- monoclinic KSnHI2 (P21/m): rVV10 volumetric mass density 4.203 g/cc, mean nearest-neighbour distance 2.616 Å, unit-cell edge length a 8.509 Å, lattice parameter b 4.602 Å, lattice constant c 8.951 Å, conventional unit cell angle β 111.5 °
- trigonal YMn2O6 (P-31m): DFT-r2SCAN magnetic moment per atom 0.56 Bohr magnetons per atom
- cubic antiperovskite Ca3AuN: MS-PBEl cell volume per atom 23.2 Å3/atom; vs experiment: volume = 22.42 Å³/atom (diffraction)
- tetragonal MgRh2Al (P4/mmm): DFT (LDA) near-Fermi-level density of states (DOS, window half-width ≈ 0.2 eV) 0.295 states/eV per atom, ⟨v_F⟩ 7.302 10⁵ m/s
- zinc-blende BP (F-43m), -2.4% uniaxial strain along [001]: DFT-HSE06 theoretical energy band gap 1.54 eV; vs experiment: unstrained BP (F-43m): band gap = 2.0 eV (298 K)
- orthorhombic V2TaSn (Cmcm), on the lattice of Ti2TaSn: DFT-HSE06 near-Fermi-level density of states (DOS, window half-width ≈ 0.2 eV) 0.616 states/eV per atom
- tetragonal Sc2Zn2AsSbO2 (P4mm): DFT-PBEsol lowest zone-center optical phonon frequency (negative if imaginary) 43.78 1/cm
- orthorhombic SnWO5 (Amm2): DFT-HSE06 theoretical energy band gap 1.27 eV
- rhombohedral NaGaIn2F6 (R-3m): DFT (LDA) E_f -2.56 eV atom⁻¹
- chalcopyrite BeSiAs2 (I-42d): DFT-PBEsol cell volume per atom 18.8 Å3/atom
- TiSi3C4 (P3m1): DFT (LDA) (remark: doubtful: it includes the strain energy of another functional's geometry) E_f -0.15 eV atom⁻¹
- BaCaAu2P2 (C2/m): DFT-r2SCAN theoretical energy band gap 0.00 eV